DFT results

At the GGA-PBEsol level, PdLi (P-6m2) shows a lattice parameter along the a axis of 2.741 angstrom, a c-axis lattice parameter of 4.143 angstrom, a density ρ of 6.982 g/cm³, a mean nearest-neighbour distance of 2.607 angstrom and a shortest interatomic distance d_min of 2.607 angstrom. As measured, PdLi (P-6m2) has a = 2.767, c = 4.149 Å (diffraction).